Computed values

Task: estimate the rVV10 result for 1T-vanadium diselenide in No. 164 ((0001) in-plane biaxial strain of +0.8%).
Answer: density of states within about 0.2 eV of the Fermi energy 0.577 states/eV per atom, ⟨vF⟩ 2.381 10⁵ m/s, spin polarization P close to the Fermi level 21.70 %, largest local magnetic moment (spin contribution) 0.918 Bohr magnetons, E_strained − E_unstrained 0.649 meV per atom and mean in-plane stress (negative in compression) 0.728 GPa

Task: estimate the r2SCAN meta-GGA result for Rb3NaCuI5 in Imm2 (remark: doubtful: the cell and its end members may not have kept one structure).
Answer: mixing enthalpy with respect to Immm Rb₃Na₂I₅ and Immm Rb₃Cu₂I₅ 23.47 meV per atom

Q: What does HSE06 hybrid DFT give for SrAuCuSi₂ in No. 119 (uniaxially strained by +1.6% along [001], zero transverse strain)?
A: The density of states within about 0.2 eV of the Fermi energy is 0.262 states/eV per atom, the E_strained − E_unstrained is 2.691 meV per atom and the uniaxial tensile stress (negative in compression) is 2.563 GPa.

Task: estimate the r²SCAN+rVV10 result for PtTe in No. 166.
Answer: density of states within about 0.2 eV of the Fermi energy 0.440 states/eV per atom and ⟨vF⟩ 8.369 10⁵ m/s

Task: estimate the r2SCAN meta-GGA result for ZrRhPdCu in No. 47.
Answer: crystallographic density Dx 10.04 g/cm³, ⟨dNN⟩ 2.690 angstrom, unit-cell edge length a 3.672 angstrom, b lattice parameter 3.931 angstrom, lattice constant c 4.172 angstrom and average distance from the Cu site to its 12 nearest neighbors 2.778 angstrom

Task: estimate the MACE-MPA-0 (machine-learned potential) result for Mo₂CoB₂ in No. 71.
Answer: formation enthalpy -0.51 eV atom⁻¹

Q: What does DFT (PBEsol) give for Ti₄CP₂N in No. 164?
A: The incompressibility is 206 GPa.

Q: What does r2SCAN meta-GGA give for TiCuZnIn in Pmmm?
A: The crystallographic density Dx is 7.613 g/cm³, the ⟨dNN⟩ is 2.794 angstrom, the unit-cell edge length a is 3.903 angstrom, the b lattice parameter is 3.999 angstrom, the lattice constant c is 4.075 angstrom and the average distance from the In site to its 12 nearest neighbors is 2.823 angstrom.

Q: What does rVV10 give for CuC₄N₃ in No. 46 (cell parameters taken from AgC₄N₃)?
A: The computed min. direct gap is 2.805 eV.

Task: estimate the MS2 result for LuHfZr₂N in No. 123 (remark: doubtful: it includes the strain energy of another functional's geometry).
Answer: formation enthalpy -0.68 eV atom⁻¹

Task: estimate the HISS result for Fr₂MoOBr₅ in No. 107 (remark: without LO-TO splitting).
Answer: maximum zone-center phonon frequency (no LO-TO splitting) 1059 cm^-1

Q: What does DFT (PBEsol) give for ZrSe₂ (zirconium diselenide) in No. 12?
A: The computed bandgap energy is 0.18 eV.
Experimentally, ZrSe2 (P-3m1) has a band gap of 1.18 eV.